First-principles data

Au2Ti2Ta2N3 (R-3m)
functional: r2SCAN meta-GGA
ΔEf: -1.1 eV atom⁻¹

InPt₁₂Hf₃ (#123)
functional: r2SCAN meta-GGA
net spin moment: 0.0 μB/atom

Mg2Cu3Ga (P4132)
functional: r2SCAN meta-GGA
shear modulus: 66 GPa
modulus of elasticity: 163 GPa

Al₂RhSr (#63)
functional: r2SCAN meta-GGA
net spin moment: 0.0 μB/atom

NaTl4In5Se10 (I4/m)
functional: r2SCAN+rVV10
net spin moment: 0.0 μB/atom

ZnGa2SiN4 (Pmn21)
functional: HSE06 hybrid DFT
theoretical bandgap: 4.1 eV

EuBr₂ (europous bromide) (#205), (1 0 0) surface
functional: r2SCAN+rVV10
specific surface energy: 0.3 J/m²

Zn₄SrTe₅ (#198)
functional: r2SCAN+rVV10
shear modulus: 21 GPa
modulus of elasticity: 54 GPa

Mo₂W₄Y₅O₂₆ (#2)
functional: r2SCAN+U
ΔEf: -2.7 eV atom⁻¹

Mg4ZnS5 (P21)
functional: r2SCAN meta-GGA
electron density-of-states effective mass: 0.27 m₀
hole density-of-states effective mass: 1.93 m₀
minimum CB to CB+1 separation ΔE_min around the CBM: 0.96 eV
electron effective mass in the lightest direction: 0.27 m₀
m*e along the heaviest axis: 0.28 m₀
magnitude of the exchange splitting of the conduction band edge: 0.00 eV

AgNiO₂ (silver nickel oxide) (#62)
functional: r2SCAN meta-GGA
maximum local magnetic moment: 0.77 μ_B
saturation magnetization: 0.00 T
energy gain of the FM state over the most stable alternative spin configuration: -8 meV per magnetic atom
observed: AgNiO2 (2H hexagonal, charge-ordered sqrt3 x sqrt3 cell, P6322): ordered moment 1.522 μB (for Ni, 4 K, neutron powder diffraction)

Cs3TiMo2(SO4)6 (P-1)
functional: r2SCAN+U
density ρ: 3.53 g cm⁻³
energy relative to competing phases: -6 meV atom⁻¹

Ni₃V₂Si (#194)
functional: r2SCAN meta-GGA
volume per atom: 12 Å³/atom

(10-14)-oriented ordered Ba₀.₂Sr₀.₈O surface (#166)
functional: HSE06, as a correction to r2SCAN+rVV10
HSE06 ionization potential: 3.19 eV
depth of the HSE06 conduction band minimum below the vacuum level: -1.19 eV

Cd₂HgSeS₂ (#36)
functional: r2SCAN+rVV10
volume per atom: 26 Å³/atom

Sc2Ti5Al13 (P4/mmm)
functional: r2SCAN meta-GGA
density ρ: 3.43 g cm⁻³
energy relative to competing phases: 110 meV atom⁻¹
cohesive energy of the solid: 4.28 eV atom⁻¹
density of states at the Fermi energy: 0.61 per eV per atom

V2W10N13 (P4/mbm)
functional: r2SCAN meta-GGA
maximum local magnetic moment: 0.75 μ_B
saturation magnetization: 0.00 T
modulus of the electron spin polarization P(EF): 0.00 %
energy gain of the FM state over the most stable alternative spin configuration: -13 meV per magnetic atom

ordered LuSb₀.₂₅As₀.₇₅ (#221), Hᵢ
functional: r2SCAN+rVV10
remark: in a cell of 8 atoms
binding energy of a single interstitial H atom: -1.19 eV
relaxation volume Ω_rel of an interstitial hydrogen atom: 0.4 Å³

(2 1 0)-oriented Ni₅Hf surface (#216)
functional: r2SCAN meta-GGA
specific surface energy: 2.6 J/m²

ordered ScGa₀.₅Al₀.₅O₃ (#14)
functional: r2SCAN meta-GGA
volume per atom: 10 Å³/atom

(1 0 0)-oriented TiLi₂K₂O₄ surface (#14)
functional: r2SCAN meta-GGA
VBM depth below vacuum: 4.3 eV

Cu₃₁SmCa₁₅SrO₆₄ (#1)
functional: r2SCAN+U
ΔEf: -1.5 eV atom⁻¹

(0 0 1)-oriented GaZn₂₃Ni₃₄NaGe₅ surface (#65)
functional: RPBE
remark: on the NaNi4Zn2Ge side of (001), C next to Na and Ni, O to Na, Ni and Zn
RPBE energy of CO₂ fragments coadsorbed on neighboring sites: -0.52 eV

ScGe4Te2 (P-3m1), (0001) surface
functional: r2SCAN meta-GGA
work function: 5.5 eV

Dy2Ni4H (Imm2)
functional: r2SCAN meta-GGA
remark: 4f moments left out
net spin moment: 0.0 μB/atom

(0 1 0)-oriented Pd₅Fe₂ surface (#15)
functional: r2SCAN meta-GGA
work function: 4.7 eV

Zn₂SF₂ (#137)
functional: r2SCAN+rVV10
volume per atom: 14 Å³/atom

Ir₃LaB (#8)
functional: r2SCAN meta-GGA
volume per atom: 16 Å³/atom

(1 0 0)-oriented AlSc₃Mn₂O₈ surface (#212)
functional: r2SCAN meta-GGA
VBM depth below vacuum: 4.3 eV

TaCoSr₂O₆ (#194)
functional: r2SCAN meta-GGA
theoretical bandgap: 2.1 eV

PbGaF7 (P3121)
functional: r2SCAN meta-GGA
shear modulus: 20 GPa
modulus of elasticity: 48 GPa

ordered LiSr₀.₅Ca₀.₅GaN₂ (#14)
functional: r2SCAN+U ΔSCF, scaled to measurement
predicted lowest Ce³⁺ 4f → 5d excitation energy: 2.21 eV